Benchmark for C10H28Cl4P4Si (P-1)

Volume: calculated: r2SCAN+rVV10 10.73 Å³/atom | measured: 11.06 Å³/atom (100 K, diffraction)